Simulation summary

Compound; Symmetry; System; Theory; Result; lab value
intermetallic MgPtSn; P4_2/mmc, #131; -; DFT (r2SCAN); net spin moment 0.0 Bohr magnetons per atom; -
Li15Cu8Si8; R3m; -; DFT (r2SCAN); mean atomic volume 12 Å^3/atom; -
zirconium platinum silicide (ZrPtSi); Pnma, #62; -; PBEsol, Reuss's bound at 300 K; bulk modulus in the Reuss approximation at 300 K calculated with the PBEsol functional 193 GPa; -
RbNaNb2O6; R3; -; hybrid DFT (HSE06); calculated band gap E_g 3.8 eV; -
praseodymium rhodium arsenide (PrRhAs); I4_1md, #109; -; DFT (r2SCAN); "density 8.21 g/cc; E_compound − E_competing phases 11 meV/atom; D(E_F) 0.50 per eV per atom"; -
SrZn2P2; P-3m1; -; r2SCAN+rVV10, without spin-orbit coupling; effective mass of electrons 0.34 m0; -
radium barium oxide (Ra2Ba4O); C222, #21; -; DFT (PBEsol); "density 4.39 g/cc; D(E_F) 1.27 per eV per atom"; -
lithium yttrium oxide (LiYO2); R-3m, #166; -; DFT (r2SCAN); "density 4.35 g/cc; E_compound − E_competing phases 106 meV/atom; E_coh 5.91 eV/atom"; LiYO2 (phase not stated): density 4.12 g/cm³
calcium bismuth vanadium oxide (Ca2BiVO6); Cmc2_1, #36; -; DFT (r2SCAN); static ε_r 12; static permittivity 11.9 (by microwave resonance, on a polycrystal)
sodium magnesium chromium oxide (Na4MgCr3O12); Ia-3, #206; -; Boltzmann equation in r2SCAN; "ratio of coherence conductivity κ_c to total lattice thermal conductivity κ_L at 300 K (BTE with the r2SCAN functional) 60 %; average lattice thermal conductivity at 300 K (r2SCAN) 1.12 W/m·K; r2SCAN Boltzmann-transport lattice thermal conductivity anisotropy (highest/lowest direction) at 300 K 1.00; smallest eigenvalue of the κ_L tensor at 300 K (r2SCAN-BTE) 1.12 W/m·K; mean relative phonon linewidth at 300 K (BTE, r2SCAN) 5.3 %"; -
BiTe2Br4; P-1, #2; -; r2SCAN+rVV10; mean atomic volume 35 Å^3/atom; -
Li2CaBi2; I4/mmm; wavelength: 633, thickness: 10; r2SCAN, for the best-conducting or the mean polarisation; lowest plasmon resonance energy (max-conductivity or avg. polarization) 2.01 eV; -
CsF3; Cmcm; -; r2SCAN with independent particles and HSE06's gap, at long wavelengths; "zero-frequency birefringence at the independent-particle level 0.763; static refractive index in the independent-particle approximation 1.77"; -
CaGeN2; I-42d, #122; -; DFT (r2SCAN); mean atomic volume 13 Å^3/atom; -
RbTl2BSe3; P2_1/m, #11; -; hybrid DFT (HSE06); calculated band gap E_g 1.7 eV; -
cesium copper oxide (CsCuO); Cmcm, #63; -; rev-vdW-DF2; net spin moment 0.0 Bohr magnetons per atom; -